Computed values

| Formula | Symmetry | Case | Theory | Remark | Result | lab value |
|---|---|---|---|---|---|---|
| C$_{28}$H$_{12}$F$_{4}$N$_{4}$O$_{2}$S$_{2}$ | P$\bar{1}$ | - | HSE06+D3 | doubtful | harmonic mean of the directional hole effective masses 2.334 mₑ | - |
| SnS$_{2}$ (stannic sulfide) | - | two-dimensional structure | SevenNet-0 (machine-learned potential) | - | wavenumber of the lowest-lying optical phonon at the Brillouin zone centre (negative if imaginary) 168.8 cm⁻¹ | - |
| MgYNi2 | P63/mmc | - | SOGGA11 | - | calculated band gap 0.00 eV | - |
| rhombohedral BiFeO3 | R3c | +1.8% shear strain between [0001] and [11-20] | r2SCAN+rVV10 | doubtful | harmonic mean of the directional hole effective masses 1.453 mₑ | - |
| CsKInBi | R3m | at 1 GPa | DFT-PBEsol | - | calculated band gap 0.47 eV | - |
| Ca$_{2}$Pd$_{3}$As | R$\bar{3}$m | in the unit cell of Ca$_{2}$Ni$_{3}$As | DFT-PBEsol | - | DOS within ~0.2 eV of E$_{F}$ 0.406 states/eV per atom | - |
| hexagonal gallium monotelluride | P6$_{3}$/mmc | under 2 GPa pressure | r2SCAN+D3(BJ) | - | volume per atom 28.5 Å^3/atom | GaTe (C2/m) at ambient pressure: volume = 29.94 Å³/atom (diffraction) |
| RbKH2S2O6 | P1 | +3% uniaxial strain along [001], other dimensions held | DFT-PBEsol | doubtful | harmonic mean of the directional hole effective masses 4.534 mₑ | - |
| Y3RhPd2Ga3 | P-62m | on the lattice of Sc3RhPd2Ga3 | DFT-HSE06 | - | DOS within ~0.2 eV of E$_{F}$ 0.477 states/eV per atom | - |
| PF$_{3}$ (phosphorus(III) fluoride) | P6$_{3}$ | - | HSE06+D3(BJ) | - | calculated band gap 7.33 eV | - |
| Ba$_{3}$Sc$_{2}$Bi$_{4}$ | C2/m | (100)-plane biaxial strain: -0.75% | DFT-HSE06 | - | calculated lowest direct band-gap energy E$_{dir}$ 1.011 eV | - |
| Pt8Cu | I4/mmm | - | BLYP | - | E$_{form}$ -0.05 eV atom⁻¹ | - |
| Co3NiCu2 | P4mm | - | DFT (LDA) | doubtful: it includes the strain energy of another functional's geometry | E$_{form}$ 0.11 eV atom⁻¹ | - |
| Mn2Fe4CoNi5 | Pmm2 | -1% uniaxial strain along [010] | DFT-PBEsol | - | maximum distance from Co to its first-shell neighbors 2.491 Å; average lateral strain 0.348 % | - |
| Ba$_{2}$GaO$_{3}$Br | P4/nmm | in the unit cell of Ba$_{2}$InO$_{3}$Br | DFT-PBEsol | - | m$_{e}$* 0.32 mₑ | - |
| Nb$_{4}$Ni$_{3}$Rh | Pmmm | - | PET-OMat-S (machine-learned potential) | - | G$_{Hill}$ 59.62 GPa; E$_{Hill}$ 161.7 GPa; ν$_{H}$ 0.356; longitudinal sound speed in the polycrystalline material 5.407 km/s; v$_{t}$ (polycrystal) 2.557 km/s; Debye temperature from elastic wave velocities 348.8 K | - |